DFT results

crystal & symmetry & case & theory & remark & result & measured \\
\hline
Bi3O2S3 & Cmce & - & r2SCAN+rVV10 & - & net spin moment 0.00 μ_B/atom & - \\
Sr3AgSn12O16 & P1, #1 & - & r2SCAN & - & mean atomic volume 18.8 Å^3/atom & - \\
CeIrCu & Imma, #74 & neutral vacancy on the Cu sublattice (V_Cu), Cu-rich growth conditions & r2SCAN & - & formation energy 1.37 eV & - \\
Na2ICl & R-3m, #166 & - & r2SCAN & - & calculated density 3.12 g cm⁻³; energy above the lowest-energy combination of other phases 36 meV atom⁻¹; cohesive energy 2.93 eV per atom & - \\
AuSb4Te7 & P-3m1, #164 & - & r2SCAN+rVV10 & - & net spin moment 0.00 μ_B/atom & - \\
wolframite-type MnWO4 & - & element: O, face: (0 1 0), u: W 0 & r2SCAN+U with 0 eV on W & - & formation energy of a surface O vacancy 5.32 eV & - \\
Ta3W & Immm & dilute Ti solute & r2SCAN & - & Ti solution enthalpy 0.16 eV; Ti solution enthalpy at saturation 0.16 eV; volume change per Ti solute atom -1.2 Å³ & - \\
B1 CdSe & - & - & HSE06 & - & theoretical bandgap 0.35 eV & CdSe (P63mc): band gap 1.74 eV (300 K) \\
rutile SnO2 & - & interstitial B (B_i) & r2SCAN & - & ΔV on adding one B atom 26.3 Å³; net spin moment change of the simulation cell after inserting one boron atom 0.00 μ_B & - \\
Sc2RuIn & P4/mmm, #123 & - & PBEsol & - & mean atomic volume 18.8 Å^3/atom & volume 19.23 Å³/atom (293 K, diffraction) \\
PrNiRh & Imma, #74 & - & r2SCAN & - & H adsorption energy (r2SCAN) -1.14 eV & - \\
RbCrSe2 & R3m, #160 & - & r2SCAN+rVV10 & the magnetic order is undecided & largest atomic magnetic moment 2.99 μ_B; spontaneous magnetization 0.36 T; energy by which FM order is favored over the best competing order 0.0 meV per magnetic atom & - \\
Zr2PtSi2 & Immm, #71 & (112) facet & r2SCAN & - & electron work function 4.27 eV & - \\
ZrP2S7 & Fddd, #70 & - & r2SCAN+rVV10 & - & mean atomic volume 23.9 Å^3/atom & - \\
α-Zn2P2O7 & - & - & the study of doping limits (r2SCAN, against HSE06's band edges) & - & n-type doping limit below the CBM 1.24 eV & - \\
PbIn2O5 & Cmcm, #63 & - & the study of doping limits (r2SCAN, against HSE06's band edges) & - & n-type doping limit below the CBM -0.72 eV; p-type dopability limit above the valence band edge 1.67 eV & - \\